C6H13O3P (P21/m): calculated and measured properties

Volume: calculated: r2SCAN+rVV10 8.17 Å³/atom | experiment: 8.77 Å³/atom (203 K, diffraction)